DFT results

TiNbO4 (I-4m2, #119), shear strain of +1.12% between the [100] and [001] directions by PBEsol → magnetic moment 0.1 μB per atom
NiPt (R-3m) by r²SCAN → magnetic moment 0.5 μB per atom [experimental value: Ni0.5Pt0.5 (alloy, Fm-3m): saturation moment per atom = 0.22 μB (average moment per atom)]
SrFe2ZrO6 (R32, #155) by PBEsol → magnetic moment 0.6 μB per atom
GdCoNi4 (Cmmm, #65) by r2SCAN+rVV10 → magnetic moment 1.7 μB per atom
CeB3C3 (R3m), +3% biaxial strain in the (0001) plane, other dimensions held by r²SCAN → magnetic moment 0.1 μB per atom
Mn3Ni2AgP3 (Amm2, #38), (001) plane strained biaxially by -1.6% by LDA → magnetic moment 0.6 μB per atom
Li5VP2O9 (I4/mcm, #140) by PBE+U → magnetic moment 0.1 μB per atom
Na2MnN2 (P-3m1, #164) by PBEsol → magnetic moment 0.5 μB per atom
Cr3AlN (Pm-3m), on the lattice of Cr3GaN by PBEsol → magnetic moment 0.0 μB per atom
CrI3, two-dimensional crystal by LDA → magnetic moment 0.8 μB per atom
Co2RhNiP2 (P-62m), +2% uniaxial strain along [0001] by PBE → magnetic moment 0.2 μB per atom
Fe6CoPd (Amm2, #38), shear strain of +1.5% between the [100] and [010] directions by PBEsol → magnetic moment 2.2 μB per atom